dihafnium sulfide (Hf₂S) (P6₃/mmc), uniaxial [11-20] strain of -1.2%
functional: optPBE-vdW
volume: 20 Å³/atom

TaAu4 (I4/mmm)
functional: SCAN
density of states within about 0.4 eV of the Fermi level: 0.417 states/eV per atom

L21 MnCo₂Sn, (001)-plane biaxial strain: +3%, cell clamped out of plane
functional: DFT (LDA)
net magnetic moment: 1.3 μB/atom
measured: unstrained MnCo2Sn (L2_1 Heusler, Fm-3m): saturation moment per atom 1.25 μB (magnetic measurements)

magnesium thioaluminate (MgAl₂S₄) (P-42m)
functional: vdW-DF
volume: 23 Å³/atom
measured: MgAl2S4 (Pnma): volume 19.10 Å³/atom (diffraction)

Sc1 Y1 Zr1 (P3m1)
functional: SevenNet-l3i5 (machine-learned potential)
bulk modulus: 64 GPa

Ga4 N3 Sb1 (Pm)
functional: DFT-PBEsol
formation energy: -0.1 eV/atom

Ca2 Ge2 Ni1 Pt1 (P-4m2)
functional: r²SCAN+rVV10
density of states within about 0.2 eV of the Fermi level: 0.671 states/eV per atom

Ca4 Se5 Sr2 Te1 (C2)
functional: DFT-PBEsol
mean electronic relative permittivity: 5.889
long-wavelength refractive index (mean over directions): 2.427

InGa3N3As (Cm)
functional: DFT-HSE06
volume: 15 Å³/atom

RbK3Br4F4 (Amm2)
functional: DFT-HSE06
hole mass (harmonic mean over directions): 1.871 m_e
shear modulus (Hill average): 6.24 GPa
Young's modulus (Hill average): 16.96 GPa
highest zone-centre vibration of the computed cell: 300.7 cm⁻¹
energy of mixing from KBrF and RbBrF in the I4/mmm structure: 3.356 meV/atom
Poisson's ratio (Hill average): 0.359

Br5 Rb2 S1 Ta1 (I4mm)
functional: PET-OMAD-S (machine-learned potential)
remark: without LO-TO splitting
highest zone-center phonon frequency: 461 cm-1

Pb3Hg2SSe4 (R3m)
functional: HISS
computed smallest direct gap: 1.105 eV

Al2GaPO7 (Cm)
functional: LDA (VWN)
remark: doubtful: it includes the strain energy of another functional's geometry
energy of mixing from Al3PO7 and Ga3PO7 in the R3m structure: 1.955 meV/atom

C6 Nb1 Si5 (P3m1)
functional: MS-PBEl
formation energy: -0.1 eV/atom

KSbS2 (C2/c), +1.5% uniaxial strain along [010], other dimensions held
functional: DFT-r2SCAN
mean distance to the nearest neighbour: 2.637 Å
shortest distance from S to its first shell of neighbours: 2.438 Å
longest distance from S to its first shell of neighbours: 2.775 Å

Ir1 Rh1 W2 (Cmmm)
functional: BLYP
formation energy: -0.2 eV/atom

NbO-type tungsten mononitride
functional: DFT-r2SCAN
lattice constant a: 4.101 Å
density: 14.29 g/cm³
mean distance to the nearest neighbour: 2.050 Å
measured: WN (hexagonal, P-6m2): density 15940 kg/m³

Ga1 K1 Sn1 (P6₃/mmc)
functional: DFT-PBEsol
formation energy: -0.2 eV/atom

zinc-blende GaAs (F-43m)
functional: vdW-DF3-opt1
computed band gap: 0.4 eV
measured: band gap 1.4 eV (zincblende)

Ba4P2IBr (P2/m)
functional: rev-vdW-DF2
remark: doubtful
mean electron effective mass: 0.48 m_e

Ir1 V1 Zr1 (Imma)
functional: PET-OMat-S (machine-learned potential)
shear modulus (Hill average): 67.33 GPa
Young's modulus (Hill average): 180.3 GPa
Poisson's ratio (Hill average): 0.339
longitudinal speed of sound in a polycrystal: 4.974 km/s
transverse speed of sound in a polycrystal: 2.455 km/s
elastic Debye temperature: 321.9 K

Ag2 Cu1 In1 (I4/mmm)
functional: TM
computed band gap: 0.0 eV

ordered Cd₀.₇₅Hg₀.₂₅Te (Pm)
functional: rev-vdW-DF2+SOC
computed band gap: 0.0 eV
measured: Cd0.75Hg0.25Te (alloy, F-43m): optical gap 1.15 eV (film, electrodeposited as x = 0.72, annealed at 300 C with Hg loss, optical absorption)

half-Heusler ScRhTe
functional: DFT-r2SCAN
volume: 21 Å³/atom

O5 Sc2 Ti1 (Cmcm)
functional: DFT-PBEsol
volume: 12 Å³/atom

Ba2SbZnN (P4/mmm)
functional: optB88-vdW
formation energy: -0.5 eV/atom

Al3 Ga2 Rh1 (Immm)
functional: MACE-MPA-0 (machine-learned potential)
volume: 16 Å³/atom

Hg1 S1 Te4 Zn4 (R3m), uniaxial [1-100] strain of +1%
functional: DFT-r2SCAN
lowest optical phonon at the zone centre (negative if imaginary): 18.95 cm⁻¹

rock-salt RbH (Fm-3m)
functional: DFT (LDA)
volume: 24 Å³/atom
measured: volume 27.35 Å³/atom (298 K, diffraction)

Zr3MoRu2Si3 (Amm2)
functional: DFT-PBEsol
lowest optical phonon at the zone centre (negative if imaginary): 124.3 cm⁻¹

Zr2CuPdAl2 (C2/m)
functional: EAM (force field)
remark: without LO-TO splitting
highest zone-center phonon frequency: 387 cm-1

L12 VNi3 (Pm-3m)
functional: MS1
volume: 11 Å³/atom
measured: VNi3 (I4/mmm): volume 11.31 Å³/atom (diffraction)